According to HSE06+D3, TmNi2B2C (space group I4/mmm) has a lattice constant a of 3.459 Å and a lattice constant c of 10.120 Å. When TmNi2B2C (I4/mmm) is measured, a = 3.494, c = 10.613 Å (diffraction).

According to HSEsol, B32 LiIn has a lattice constant a of 6.747 Å. In experiments on LiIn (Fd-3m), a = 6.792 Å (Zintl phase).

According to PBEsol, LiIO$_3$ (space group P6$_3$) (remark: of the electrons alone, at long wavelengths) has a refractive index of 2.00 and a birefringence of 0.131. Experimentally, it has a refractive index of 1.883 (hexagonal, at 633 nm) and a size of the birefringence of 0.1406 (α, single crystal, at 1060 nm).

According to r2SCANh, sylvanite (AgAuTe$_4$) has a computed band gap of 0.25 eV. Experiment gives it a band gap of 0 eV (metallic, no gap).

According to r2SCAN with independent particles and HSE06's gap, at 589 nm, X2-Y$_2$SiO$_5$ (space group C2/c) (on the r2SCAN structure) has a refractive index of 1.80 and a birefringence of 0.0249. Measurements on Y2SiO5 (C2/c) find a refractive index of 1.8 (at 420 nm, at emission peak wavelength).

According to r2SCAN0, LiNb$_3$O$_8$ (space group P2$_1$/c) has a formation energy of -2.90 eV per atom.

According to LAK, K$_3$GdF$_6$ (space group P2$_1$/c) has a volume of 18.5 Å³ per atom.

At the r²SCAN level, filled skutterudite LaRu$_4$Sb$_{12}$ shows a lattice constant a of 9.337 Å. Experiment gives it a = 9.274 Å (filled skutterudite, Sb flux grown).

According to HSE06, double perovskite Ba2CoWO6 (using the r²SCAN-D3 relaxed structure) (remark: on the structure from r²SCAN+D3) has an electronic permittivity of 4.57.

According to r2SCAN-L, sperrylite (PtAs$_2$) has a formation energy of -0.51 eV per atom. In experiments on PtAs2 (Pa-3), the formation enthalpy is -175.7 kJ/mol (powder, 298 K, torsion effusion decomposition pressures).

According to rev-vdW-DF2, alpha-Sr3(PO4)2 (space group R-3m) has a volume of 12.8 Å³ per atom. In the lab, it shows a volume of 12.76 Å³/atom (diffraction).

At the PBEsol level, half-Heusler MnNiSb (space group F$\bar{4}$3m) shows a volume of 16.4 Å³ per atom. When MnNiSb (F-43m) is measured, the volume is 17.29 Å³/atom (diffraction).

At the HSE06+D3 level, tetradymite-type Sb$_2$Te$_2$Se shows a lattice constant a of 4.124 Å and a lattice constant c of 30.100 Å. Experimentally, it has a = 4.178, c = 29.896 Å (rhombohedral tetradymite, 300 K, hexagonal setting, powder XRD).

At the r2SCAN+rVV10 level, half-Heusler TiNiSn (space group F-43m) shows a formation energy of -0.60 eV per atom.

According to QSGW, wurtzite CdS (on the r2SCAN+rVV10 structure) has a computed band gap of 3.07 eV. Experimentally, it has a band gap of 2.42 eV (hexagonal).

According to rVV10, matlockite-type BaClF (space group P4/nmm) has a lattice constant a of 4.398 Å and a lattice constant c of 7.264 Å. In the lab, it shows a = 4.394, c = 7.225 Å (diffraction).